orthorhombic PtLa in Cmcm, cell edges ordered a < c < b by RPBE => unit-cell edge length a 4.033 Å, length of lattice vector b 11.293 Å, c-axis length 4.616 Å [lab value: a = 3.974, b = 11.037, c = 4.558 Å (on the paper's own axes)]
tetragonal Au2Sc in I4/mmm by RPBE => unit-cell edge length a 3.604 Å, c-axis length 8.900 Å [lab value: a = 3.508, c = 8.725 Å (MoSi2 type)]
ZB AlN containing 66.7% gallium (cation basis), 0 GPa, Ga32Al16N48 quasirandom supercell, single configuration by DFT (r2SCAN) => cell parameter a 4.455 Å
Pca21-phase HfO2 with lanthanum on 6.25% of its cation sites, 1.56% of its O sites vacant to compensate and a further 1.56% vacant without compensation, 0 GPa, Hf30La2O62 quasirandom supercell, single configuration by hybrid DFT (HSE06) (remark: not checked against measurements) => cell parameter a 5.273 Å, unit-cell dimension along the b axis 5.055 Å, unit-cell parameter c 5.101 Å
(110) SrTiO3/CaTiO3 perovskite SL, alternating 1 and 1 cation layers, zero stress, space group P42mc, pseudocubic axes with a ≤ b by DFT (LDA) (remark: not checked against measurements) => lattice parameter along the a axis 3.804 Å, length of lattice vector b 3.804 Å, c-axis length 3.851 Å, volume per f.u. 55.72 Å3, average M–X–M angle between connected octahedra 158.5 degrees
polar o-ZrO2 with 6.25% of the cations replaced by Ti, (001) film, equibiaxial strain +1%, one SQS realization, cell contents Zr30Ti2O64 by r²SCAN+rVV10 (remark: not checked against measurements) => cell parameter a 5.317 Å, unit-cell dimension along the b axis 5.091 Å, unit-cell parameter c 5.044 Å
layered hexagonal (held flat) GaN with Sc on 16.7% of the cation sites, with the dopants filling whole columns along c, stress-free, Ga40Sc8N48 cell by DFT-PBEsol => cell parameter a 3.383 Å, unit-cell parameter c 4.601 Å
aluminum-doped HfO2 in the polar Pca2_1 phase, Al on 6.25% of cation sites with compensating V_O on 1.56% of O sites, (111) film, equibiaxial strain -1%, one SQS realization, cell contents Hf30Al2O63 by DFT (r2SCAN) (remark: not checked against measurements) => cell parameter a 5.224 Å, unit-cell dimension along the b axis 4.999 Å, unit-cell parameter c 5.023 Å
w-AlN, (0001) thin film under -2% biaxial strain by DFT (LDA) (remark: not checked against measurements) => cell parameter a 3.027 Å, unit-cell parameter c 5.001 Å
superlattice of alternating rutile TiO2 and SnO2 layers in the (001) orientation, 1 and 3 cation planes in turn, stress-free, space group Cmmm, the ideal rutile cell's axes a ≤ b by r²SCAN+rVV10 (remark: not checked against measurements) => lattice parameter along the a axis 4.705 Å, length of lattice vector b 4.705 Å, c-axis length 3.147 Å, volume per f.u. 34.83 Å3, maximum absolute deviation of the lattice angles α, β, γ from 90° 0.1 degrees
perovskite SrTiO3 with 4 La for Sr and 4 Ga for Ti in 8 formula units, one quasi-random cell, stress-free, space group P1, pseudocubic axes a ≤ b ≤ c by DFT-PBEsol (remark: not checked against measurements) => lattice parameter along the a axis 3.875 Å, length of lattice vector b 3.885 Å, c-axis length 3.900 Å, volume per f.u. 58.70 Å3, average M–X–M angle between connected octahedra 163.2 degrees, maximum absolute deviation of the lattice angles α, β, γ from 90° 0.3 degrees
HfO2 doped with 12.5% Ta (cation-site basis) in the polar orthorhombic Pca2_1 phase, with 3.12% cation vacancies (cation-site basis) as charge compensation, 0 GPa, Hf27Ta4O64 quasirandom supercell, single configuration by hybrid DFT (HSE06) (remark: not checked against measurements) => cell parameter a 5.232 Å, unit-cell dimension along the b axis 5.011 Å, unit-cell parameter c 5.052 Å
perovskite SrHfO3, stress-free, space group Pnma, pseudocubic axes a ≤ b ≤ c by DFT (LDA) (remark: this method missed its lab check) => lattice parameter along the a axis 4.030 Å, length of lattice vector b 4.040 Å, c-axis length 4.040 Å, volume per f.u. 65.78 Å3
perovskite SrTiO3:Hf (1 Hf_Ti per 4 f.u.), P1 phase, (110) film, biaxial strain of 0%, a ≤ b in pseudocubic notation by DFT-PBEsol (remark: not checked against measurements; for one orientation of the dopants) => lattice parameter along the a axis 3.934 Å, length of lattice vector b 3.942 Å, c-axis length 3.942 Å, volume per f.u. 61.13 Å3, average M–X–M angle between connected octahedra 165.8 degrees, maximum absolute deviation of the lattice angles α, β, γ from 90° 0.1 degrees
bismuth-doped HfO2 in the polar Pca2_1 phase, Bi on 6.25% of cation sites with compensating V_O on 1.56% of O sites, 0 GPa, Hf30Bi2O63 quasirandom supercell, single configuration by r²SCAN+rVV10 (remark: not checked against measurements) => cell parameter a 5.265 Å, unit-cell dimension along the b axis 5.034 Å, unit-cell parameter c 5.077 Å
wurtzite Al0.75Sc0.25N alloyed with Lu at 12.5% of the cation sites, 0 GPa, Al30Sc12Lu6N48 quasirandom supercell, single configuration by DFT (r2SCAN) (remark: not checked against measurements) => cell parameter a 3.310 Å, unit-cell parameter c 5.027 Å
Ge-doped wurtzite Zn0.67Mg0.33O with Ge on 2.08% of cation sites and charge-compensating vacancies on 2.08% of cation sites, 0 GPa, Zn30Mg16GeO48 quasirandom supercell, single configuration by r²SCAN+rVV10 (remark: not checked against measurements) => cell parameter a 3.244 Å, unit-cell parameter c 5.149 Å
orthorhombic NiScGe in Pnma, short axis b, intermediate axis a, long axis c by DFT (r2SCAN) => unit-cell edge length a 6.466 Å, length of lattice vector b 4.064 Å, c-axis length 7.032 Å [lab value: a = 6.456 Å (Guinier powder X-ray diffraction, on the paper's own axes)]
samarium-doped Hf0.5Zr0.5O2 in the polar Pca2_1 phase, Sm on 6.25% of cation sites with compensating V_O on 1.56% of O sites, 0 GPa, Hf15Zr15Sm2O63 quasirandom supercell, single configuration by DFT-PBEsol (remark: not checked against measurements) => cell parameter a 5.263 Å, unit-cell dimension along the b axis 5.055 Å, unit-cell parameter c 5.090 Å
zinc-blende-type AlN alloyed with Ca and Hf at cation fractions of 16.7% and 16.7%, respectively, 0 GPa, Al32Ca8Hf8N48 quasirandom supercell, single configuration by DFT (LDA) (remark: not checked against measurements) => cell parameter a 4.561 Å
lutetium-doped ZrO2 in the polar Pca2_1 phase, Lu on 6.25% of cation sites with compensating V_O on 1.56% of O sites, (111) film, equibiaxial strain 0%, one SQS realization, cell contents Zr30Lu2O63 by DFT (LDA) (remark: not checked against measurements) => cell parameter a 5.211 Å, unit-cell dimension along the b axis 5.025 Å, unit-cell parameter c 5.061 Å
pyrite-type NiAs2 in Pa-3 by DFT (r2SCAN) => unit-cell edge length a 5.750 Å [lab value: a = 5.77 Å]
AlN:Lu (33.3 cat%), layered hexagonal structure with the layers fixed flat, -3% biaxial strain relative to the wurtzite phase's (0001) plane, one Al32Lu16N48 SQS cell by r²SCAN+rVV10 (remark: not checked against measurements) => cell parameter a 3.212 Å, unit-cell parameter c 5.102 Å
Mg/Hf co-substituted wurtzite AlN with cation-site fractions of 16.7% Mg and 16.7% Hf, (0001) film, equibiaxial strain +2%, one SQS realization, cell contents Al32Mg8Hf8N48 by DFT (LDA) (remark: not checked against measurements) => cell parameter a 3.283 Å, unit-cell parameter c 4.851 Å